Mg3Zn3S2TeSe3 [Cm] by DFT-PBEsol (remark: doubtful) → average ε∞ 5.942, directionally averaged long-wavelength refractive index 2.438
ZrGeO4 [I41/amd], (001) biaxial strain, ε = +0.5% by optB88-vdW → strain-induced change in total energy 0.620 meV per atom, mean biaxial stress (tension positive) 1.611 GPa
Al3Nb [R-3m] by DFT-HSE06 → DOS within ~0.4 eV of EF 0.401 states/eV per atom
SrS [P63/mmc] by DFT-PBEsol → V/N 27.0 Å³/atom; vs experimental value: SrS (Fm-3m): volume 27.14 Å³/atom (diffraction)
Sr2F2ClBr [P4mm] by M11 → computed Eg 11.75 eV
AgCs2Br [P4/mmm] by evGW0@r2SCAN → computed Eg 2.20 eV
Ga2Zn [C2/m] by LDA (VWN) (remark: doubtful) → avg. Fermi velocity vF 13.20 10⁵ m/s
CsAuF6 [R-3], -1% biaxial strain in the (10-10) plane by GAM → average ε∞ 2.564, directionally averaged long-wavelength refractive index 1.601
AlBr2I [P-1], pressure: 6 GPa by PET-OMat-S+D3(BJ) (machine-learned potential) → lowest zone-center optical phonon frequency (negative if imaginary) 61.99 cm-1
NiAs-type AlAs, under uniaxial strain of +1% in the [0001] direction by DFT-PBEsol (remark: without LO-TO splitting) → highest optical phonon frequency at Γ 371 cm-1; vs experimental value: unstrained AlAs (zinc blende, F-43m): highest zone-centre phonon 363 cm⁻¹ (Raman)
CdZnZrLu [I4/mmm] by vdW-DF-cx → DOS within ~0.2 eV of EF 0.943 states/eV per atom
Co3IrRu2Ta2 [C2/m] by PBEsol+DMFT → maximum long-time d-shell magnetic moment in the paramagnetic phase 0.334 μ_B, max. instantaneous d moment 1.514 μ_B, m*/m_band 1.388